DFT results

Task: estimate the evGW0@PBEsol result for tetragonal MgZnS2 (P-4m2, tetragonal) (+0.75% biaxial strain in the (001) plane).
Answer: computed energy gap 4.18 eV

Q: What does hybrid DFT (HSE06) give for tetragonal LaAu6Si2 (P4/mmm, tetragonal) (-0.8% biaxial strain in the (001) plane)?
A: The computed energy gap is 0.00 eV.

Experiment gives unstrained Hf3Ge2 (P4/mbm) a band gap of 0 eV (metallic, no gap).
Task: estimate the HSE03+SOC result for Hf3Ge2 (P4/mbm) (+2.25% shear strain between [001] and [110]).
Answer: computed energy gap 0.00 eV

Task: estimate the evGW0@r2SCAN result for orthorhombic MgHg2Zn3Te6 (Pmm2, orthorhombic) (at 2 GPa).
Answer: computed energy gap 1.70 eV

Q: What does PBEsol+DMFT give for cubic LiScPdGe (P-43m, cubic)?
A: The computed energy gap is 0.00 eV.

Task: estimate the HSE06+D3(BJ) result for triclinic C16H30Si2 (P-1, triclinic) (at 1.5 GPa).
Answer: computed energy gap 4.75 eV

In the lab, unstrained Cu2ZnGeSe4 (tetragonal) shows a band gap of 1.63 eV.
Task: estimate the hybrid DFT (HSE06) result for stannite-type copper zinc germanium selenide (+0.75% biaxial strain in the (110) plane).
Answer: computed energy gap 0.83 eV

Q: What does DFT-PBEsol give for tetragonal SnGe3Si6 (I-4m2, tetragonal)?
A: The computed energy gap is 0.19 eV.